Compound & Space group & Case & Method & Calculated energy gap [eV] & experimental value \\
\hline
Ti2Ag & - & (001) film, about 12 Å thick & LDA & 0.00 & - \\
(112̄0)-oriented ordered Sc₀.₅In₀.₅N surface & P3m1, #156 & 5.3 Å film & PW91 & 0.92 & - \\
(100)-oriented PdNiGeSi surface & Pmn2₁, #31 & 5.1 Å film & PBE & 0.00 & - \\
(010)-oriented TiRuO₄ surface & Cmmm, #65 & 13.3 Å film & HSE06 & 0.00 & - \\
(112̄0)-oriented Ti₂CN surface & P3̄m1, #164 & 9.0 Å film & PBE & 0.00 & - \\
ordered Zr₀.₅Ti₀.₅Si & P2₁/m, #11 & - & LDA & 0.00 & - \\
PbSnI₆ & R3, #146 & freestanding sheet, 2 layers & HSE03 & 1.20 & - \\
(112̄0)-oriented InAlAsSb surface & P3m1, #156 & 10.8 Å film & HSEsol & 1.52 & - \\
monoclinic CuF₂ & - & - & RPBE & 0.00 & - \\
KNaTaNbO₆ & F4̄3m, #216 & - & r2SCAN & 2.29 & - \\
(001)-oriented GeSi₂ surface & C2/m, #12 & 10.0 Å film, hydrogen-capped & PBEsol & 1.15 & - \\
AgGaSeTe & P3m1, #156 & - & LDA & 0.00 & - \\
B1 KI & - & - & HSE06@PBE & 4.93 & band gap = 6.07 eV (NaCl structure) \\
BaCP2 & R-3m & - & LAK & 0.98 & - \\
(101̄0)-oriented hcp Zn surface & - & 13.8 Å film & PBE & 0.00 & bulk Zn (P63/mmc): band gap = 0 eV (a metal, no gap) \\
(101̄0)-oriented wurtzite GaN surface & P6₃mc, #186 & 8.4 Å film & PBE+D3 & 1.56 & bulk GaN (wurtzite, P63mc): band gap = 3.4 eV (at Γ) \\
Cd₉ZnHg₂S₁₂ & Cm, #8 & - & PBE0@PBE & 2.57 & - \\
(001)-oriented CoNi₃Si₄ surface & P2₁/m, #11 & 7.7 Å film & PBE & 0.00 & - \\
(112̄0)-oriented TaAl surface & P6̄m2, #187 & 8.8 Å film & r2SCAN & 0.00 & bulk TaAl (phase not stated): band gap = 0 eV (metallic, no gap) \\
(100)-oriented ZnSiO₃ surface & C2/m, #12 & 11.8 Å film & HSE06@PBE & 3.31 & - \\
hexagonal GeO₂ & - & - & HSE06@PBE & 5.02 & band gap = 6.6 eV (hexagonal, quartz type) \\
ZnGeBr6 & R3 & - & HSE06@PBE & 2.34 & - \\
Al2TaNbO8 & Cm & - & HSE06@PBE & 5.61 & - \\
PtZnAl₄ & - & slab cut parallel to the (100) plane, about 9 Å thick, with Ga for the outermost Al & PBE & 0.00 & - \\